Simulation summary

Calculations on MgSe₂Zn [Cm] with HSE06@PBE yield a computed band gap of 2.83 eV.

With PBE+D4, we obtain for MgCd2ZnO4 [P3m1] a computed band gap of 0.36 eV.

Calculations on S₂SeZn₃ [P3m1] with HSE yield a computed band gap of 2.82 eV.

Calculations on BaNbO₆ScSr [P4/nmm] (-3.6% strain applied along the [110] axis) with HSE yield a computed band gap of 1.90 eV.

Calculations on cubic double perovskite O₆Sr₂WZn (at p = 8 GPa) with GGA-PBE yield a computed band gap of 2.82 eV.

As measured, Mg0.5Zn0.5O (alloy) has a band gap of 4.5 eV (film, metastable solid solution). With PBE0@PBE, we obtain for MgZnO2 [Pmc21] a computed band gap of 4.61 eV.

With r²SCAN, we obtain for ScIn2YN4 [P3m1] (+3% biaxial strain in the (11-20) plane) a computed band gap of 0.98 eV.

Calculations on NNaSn [P6₃mc] (-2% strain applied along the [0001] axis) with HSE06@PBE yield a computed band gap of 1.81 eV.

With DFT-LDA, we obtain for Cl₂F₂Ti [Cmmm] a computed band gap of 1.12 eV.

Experimentally, BaO (Fm-3m) has a band gap of 4.0 eV (rocksalt). Calculations on rock-salt BaO [Fm-3m] with PBE0@PBE yield a computed band gap of 4.30 eV.

With DFT-LDA, we obtain for ClITl₂ [Amm2] (-3% strain applied along the [100] axis) a computed band gap of 1.32 eV.

With GGA-PBEsol, we obtain for ZrNbRu2Si2 [Pm] (+1% biaxial strain in the (010) plane) a computed band gap of 0.00 eV.

Calculations on AlN₂Sc [P4/mmm] (under biaxial strain of +1.2% in the (100) plane) with HSE yield a computed band gap of 1.79 eV.

Calculations on KNbO3 [Amm2] (started as Pm) with GW (G0W0@PBE) yield a computed band gap of 3.50 eV.

Calculations on Ba₃Nb₂O₉Sr [P6₃/mmc] (at p = 6 GPa) with HSE06@PBE yield a computed band gap of 5.22 eV.

Calculations on Lu3ScS4 [Pm-3m] with GGA-PBE yield a computed band gap of 0.00 eV.

With WC, we obtain for SnTi₃ [Pm-3m] a computed band gap of 0.00 eV.

Calculations on AlGa₂LuS₆ [R3] with HSE06@PBE yield a computed band gap of 2.12 eV.

Calculations on FeMn [Pm-3m] with r²SCAN yield a computed band gap of 0.00 eV.

As measured, unstrained KO3Ta (Pm-3m) has a band gap of 3.6 eV (powder, diffuse reflectance absorption spectroscopy). Calculations on cubic KO₃Ta (ε_biax = +2% in the (001) plane, all other strains zero) with GW (G0W0@PBE) yield a computed band gap of 2.99 eV.

Calculations on CaSe₂ [I4/mmm] (+3% strain applied along the [001] axis) with r2SCAN+rVV10 yield a computed band gap of 0.49 eV.

Calculations on Mo₄SSe₇ [Pm] with HSE06@PBE yield a computed band gap of 1.26 eV.

In the lab, unstrained CdIn2Se4 (α, P-42m) shows a band gap of 1.55 eV (indirect, photoconductivity). With PBE0, we obtain for alpha-CdIn₂Se₄ (-3.6% strain applied along the [100] axis) a computed band gap of 2.46 eV.

With GGA-PBEsol, we obtain for AlGaNP [P3m1] (-3% strain applied along the [11-20] axis) a computed band gap of 0.00 eV.

With GGA-PBEsol, we obtain for IrNiPt₂Si₄ [Pm] (under biaxial strain of -4.5% in the (001) plane) a computed band gap of 0.00 eV.

Calculations on S₈SnTi₃ [P-4m2] (at p = 20 GPa) with HSE (remark: doubtful: the step to a band edge, which was taken from another method's bands, may not hold here) yield a computed band gap of 0.57 eV.

With HSE, we obtain for InGa5As5Sb [P3m1] a computed band gap of 0.45 eV.

With PBE0@PBE, we obtain for AlAsGa₃P₃ [Amm2] ([100] axis strained by +2.4%, remaining dimensions unchanged) a computed band gap of 2.51 eV.

Calculations on a freestanding sheet of Cu₂S₂Se₂W (isotropic in-plane strain of -0.8%) with HSEsol (remark: doubtful: the step to a band edge, which was taken from another method's bands, may not hold here) yield a computed band gap of 2.23 eV.

Calculations on MoS₃TeV [P3m1] with r²SCAN yield a computed band gap of 0.00 eV.

With HSE, we obtain for SSeTi [P-3m1] a computed band gap of 0.00 eV.

Calculations on Ge₁₁Sn [P3m1] with GGA-PBEsol yield a computed band gap of 0.00 eV.